First-principles data

Within MS-B86bl, V$_5$Mo$_3$ intermetallic in P4/mmm (+2.4% uniaxial strain along [001], other dimensions held) is found to have a computed E$_{gap}$ of 0.0 eV.
Within RPA@r2SCAN, TiC (titanium carbide) in P6$_3$/mmc is found to have an energy relative to the rock-salt phase of 428.2 meV/atom.
Within PET-MAD-S 1.6 (machine-learned potential), Sr2CaTl2As4 in C2/m is found to have a polycrystalline shear modulus in the Voigt-Reuss-Hill approximation of 17.77 GPa, a Young's modulus (Voigt–Reuss–Hill average) of 46.68 GPa, a ν (Hill average) of 0.313, a polycrystalline longitudinal elastic wave velocity v$_l$ of 3.259 km s⁻¹, a transverse sound velocity v$_t$ of the polycrystalline aggregate of 1.699 km s⁻¹ and a Debye temperature derived from elastic moduli of 187.1 K.
Within DFT-LDA, Cu2CdSiS2Se2 in C2 (remark: doubtful: it includes the strain energy of another functional's geometry) is found to have a formation energy from the elements of -0.5 eV atom⁻¹.
Within rSCAN, Ga$_2$B$_2$As$_3$Sb in P3m1 is found to have a formation energy from the elements of 0.1 eV atom⁻¹.
Within TASK, VSe (vanadium selenide) in P6$_3$/mmc (remark: not the ground state) is found to have a magnetization M of 1.5 μB per atom.
AuCu$_3$ intermetallic in I4/mmm (+4.5% uniaxial strain along [001]) was studied in optB86b-vdW, where its atomic volume equals 13 A^3/atom. Measurements on unstrained AuCu3 (Pm-3m) find a volume of 13.08 Å³/atom (diffraction).
Within HSE12s, Pd$_2$CdAuZn intermetallic in Cmcm is found to have a computed E$_{gap}$ of 0.0 eV.
HfPtSnS$_6$ (hafnium platinum tin sulfide) in Cm was studied in rev-vdW-DF2, where its reciprocal of the direction-averaged inverse hole effective mass equals 0.741 mₑ.
Within SevenNet-0 (machine-learned potential), RhFeNi$_2$O$_6$ (rhodium iron nickel oxide) in R3 (R3 order with 50% unlike pairs) is found to have an atomic volume of 11 A^3/atom.
hexagonal CsVCl$_3$ in P6$_3$/mmc was studied in HSE12s, where its computed E$_{gap}$ equals 4.0 eV.
Within r2SCAN meta-GGA, Sr$_2$TaO$_4$ (strontium tantalum oxide) in I4/mmm (+3% uniaxial strain along [100]) is found to have an atomic volume of 15 A^3/atom.